Calculated properties

YLu3Ni4Sb4 [P-43m] / PET-OMAD-S (machine-learned potential) / Hill shear modulus: 54.90 GPa / E_VRH: 140.3 GPa / highest zone-center phonon frequency of the computed cell: 214.1 cm⁻¹ / enthalpy of mixing ΔH_mix from the F-43m end members LuNiSb and YNiSb: 2.658 meV/atom / ν (Hill average): 0.278 / aggregate compressional wave velocity VP: 4.400 km/s
hcp Ag [P63/mmc] / SCC-DFTB (tight binding) / calculated bandgap energy: 0.00 eV [observed: Ag (Fm-3m): band gap 0 eV (a metal, no gap)]
NaP3 [R-3m] / PBEsol (remark: without LO-TO splitting) / maximum zone-center phonon frequency (no LO-TO splitting): 744 cm⁻¹
WVC2 [P-6m2] / r²SCAN (remark: without LO-TO splitting) / maximum zone-center phonon frequency (no LO-TO splitting): 734 cm⁻¹
fcc Ti / EAM (force field) / atomic volume: 17.9 Å^3/atom [observed: Ti (P63/mmc): volume 17.66 Å³/atom (diffraction)]
AlIn2P2As [I-4m2] / PBEsol / D_calc: 4.457 g cm⁻³ / nearest-neighbor distance averaged over all atoms: 2.484 Å / a-axis lattice constant: 4.105 Å / lattice parameter c: 17.40 Å / mean bond length between the In site and its 4 nearest neighbours: 2.571 Å
rock salt CaSe [Fm-3m], +2% (001) biaxial strain / PBE / energy relative to the unstrained structure: 6.643 meV/atom / average in-plane stress (tensile positive): 2.062 GPa
CdZn2S2Te [P3m1] / PET-OMAD-S (machine-learned potential) / B0: 59 GPa
BeWO4 [F-43m] / PBEsol / atomic volume: 20.0 Å^3/atom
ordered In0.5Al0.5N [Pmc2_1], in the GaAlN2 lattice / PBEsol / hole effective mass mh* harmonically averaged over directions: 0.768 m0
KO3Br [R3m], +2.4% biaxial strain in the (0001) plane / SevenNet-0 (machine-learned potential) / energy relative to the unstrained structure: 3.199 meV/atom / average in-plane stress (tensile positive): 1.067 GPa
ScAgSe2 [P-3m1] / rev-vdW-DF2 / CBM effective mass: 0.51 m0
CdCl2-type CdBr2 / PBE+D3(BJ) / CBM effective mass: 0.27 m0
MgBe2N2 [P-3m1] / PBEsol / a-axis lattice constant: 2.940 Å / lattice parameter c: 5.066 Å / D_calc: 3.081 g cm⁻³ / nearest-neighbor distance averaged over all atoms: 1.851 Å / shortest Mg–X distance (X in the first shell): 2.203 Å / distance from Mg to its farthest first-shell neighbor: 2.203 Å [observed: a = 2.955, c = 5.088 Å (diffraction)]
LiHF2 [I4/mcm] / PET-OMAD-S (machine-learned potential) / atomic volume: 7.7 Å^3/atom
NbTiN2 [P-6m2] / r²SCAN / near-Fermi-level density of states (DOS, window half-width ≈ 0.2 eV): 0.459 states/eV per atom / mean Fermi velocity ⟨vF⟩: 3.634 10⁵ m/s / directionally averaged bare plasma frequency: 4.219 eV / free-carrier plasma energy in the ab plane: 3.416 eV / intraband plasma frequency ωp (E ∥ c): 5.482 eV / bulk resistivity × MFP, directional mean: 11.34 10⁻¹⁶ Ω m² [observed: Ti0.5Nb0.5N (alloy, Fm-3m): plasma energy 8.57 eV (film, ellipsometry)]
Ta2VN3 [P-6m2] / PET-MAD-S 1.6 (machine-learned potential) / B0: 298 GPa
2H-SnS2 [P-3m1], +0.8% (0001) biaxial strain / PBE+D3 / atomic volume: 23.8 Å^3/atom
β-cristobalite SiO2 [I-42d], +2% uniaxial strain along [001] / r²SCAN / CBM effective mass: 0.54 m0 [observed: SiO2 (amorphous): electron mass 0.5 m_e (film, tunnelling effective mass, thermally grown thin oxide, Fowler-Nordheim tunnelling)]
Li3In2 [R-3m] / PBEsol+D3(BJ) / near-Fermi-level density of states (DOS, window half-width ≈ 0.2 eV): 0.204 states/eV per atom
zinc blende Si0.5Ge0.5, -1% (001) biaxial strain / PBEsol / calculated bandgap energy: 0.35 eV [observed: Si0.5Ge0.5 (alloy, amorphous): optical gap 1.45 eV (film, hydrogenated a-Si,Ge:H, about 50 at.% Ge, glow discharge, Tauc plot)]
hexagonal VB2, ε = +1.5% along [11-20], all other strain components zero / r²SCAN / near-Fermi-level density of states (DOS, window half-width ≈ 0.2 eV): 0.386 states/eV per atom / mean Fermi velocity ⟨vF⟩: 5.040 10⁵ m/s / directionally averaged bare plasma frequency: 6.106 eV / bulk resistivity × MFP, directional mean: 7.262 10⁻¹⁶ Ω m² / energy relative to the unstrained structure: 3.765 meV/atom / σ_uniaxial (tensile > 0): 10.22 GPa
ScTaO4 [I-4m2] / r²SCAN (remark: doubtful: it includes the strain energy of another functional's geometry) / formation energy: -3.45 eV atom⁻¹
InAlO3 [R3m], +2.4% (0001) biaxial strain / GW (G₀W₀@PBE) / calculated min. direct gap: 3.856 eV